[perturbation theory (r2SCAN)] spinel cadmium aluminum sulfide: optical dielectric constant (AMSET input) = 5.7
[Boltzmann equation in r2SCAN+U+rVV10] ZrGeO₃ (R3̄): wave-like tunneling fraction of the lattice thermal conductivity at room temperature from the Boltzmann transport equation with r2SCAN+U = 4.83 %, κ_lat along the lowest-conductivity axis (T = 300 K, BTE, r²SCAN+U) = 2.25 W/m-K, κ_lat anisotropy ratio (max/min) at room temperature from BTE calculations using r2SCAN with a Hubbard U correction = 3.75, mean relative phonon linewidth at room temperature (BTE, r2SCAN+U) = 3.57 %, directionally averaged κL at room temperature (BTE, r2SCAN+U) = 6.38 W/m-K
[r²SCAN] Sc₂O (I4₁/amd): minimum over directions of the phonon-limited resistivity ρ at room temperature (r2SCAN, with SOC correction if any) = 39.81 μΩ·cm
[r²SCAN] CsTlCaO₃ (Cmcm): calculated smallest direct gap = 1.74 eV
[r²SCAN] Cr5Se8 (C2/m): redness minus yellowness (a* − b*) = 4.0
[r²SCAN] CuNbO₃F (P1̄): energy of the first peak relative to the first inflection point = 1.6 eV
[Meep, on r2SCAN+U with the gap of HSE06] Gd₂TiO₅ (Pnma): 248 nm extinction ratio as a wire-grid polarizer = 0.2 dB, transmission of the wire grid at 248 nm = 99 %
[HSE] zirconium(IV) silicate (ZrSiO₄) (I4₁/amd): cell volume per atom = 10.9 Å³ per atom [experiment: volume = 10.90 Å³/atom (diffraction)]
[Boltzmann equation in r2SCAN, with N's mass set to 70] ZnIn₂GeN₄ (I4̄2m), temperature: 300, mass of: N, mass: 70.0: κl,avg (300 K, BTE, r2SCAN, mass of one element modified) = 27.57 W/m-K, largest eigenvalue of κ_lat (r2SCAN, phonon BTE, T = 300 K, one element's mass altered) = 27.70 W/m-K, smallest principal component of the lattice thermal conductivity tensor at room temperature from the Boltzmann transport equation with r²SCAN and a modified mass for one element = 27.31 W/m-K, κL,max/κL,min at room temperature (r²SCAN, BTE, mass of one element modified) = 1.01, direction-averaged κL at room temperature without isotope scattering (r2SCAN phonon BTE, modified atomic mass for one element) = 28.09 W/m-K, mean fractional linewidth ⟨Γ/ω⟩ at room temperature from the phonon BTE (r2SCAN, one element assigned a different mass) = 0.41 %
[HSE] LiMgAlMo₃O₁₂ (R3̄): calculated electronic band gap = 5.50 eV
[r²SCAN] double perovskite NaLa₂RuO₆: cell volume per atom = 13.3 Å³ per atom [experiment: volume = 13.24 Å³/atom (diffraction)]
[r²SCAN] SrCaLaBiO₆ (Pc), (101̄) facet: surface formation energy = 1.15 J m-2
[an optimally tuned hybrid with spin-orbit coupling] KIn5S8 (Cm): calculated electronic band gap = 2.68 eV
[r²SCAN] MnPtAl (P63/mmc), (10-12) surface: work function = 4.50 eV
[HSE06 with spin-orbit coupling] β-cadmium(II) oxalate: electron density-of-states effective mass on the n side = 6.20 m₀, calculated excess of the smallest direct bandgap over the fundamental bandgap = 0.08 eV
[r2SCAN+U] CaV₃O₇ (Pnma): bulk modulus B0 = 59 GPa